Task: estimate the r²SCAN result for Cr1 Na1 Se2 in No. 166 (+1% biaxial strain in the (0001) plane).
Answer: V/N 20.9 A^3/atom
In the lab, unstrained Cr1 Na1 Se2 (R-3m) shows a volume of 20.50 Å³/atom (300 K, diffraction).

Q: What does PBE+D3(BJ) give for Bi8 Te9 in No. 166 (+2.25% uniaxial strain along [11-20])?
A: The V/N is 34.0 A^3/atom.
Experiment gives unstrained Bi8 Te9 (R-3m) a volume of 34.02 Å³/atom (diffraction).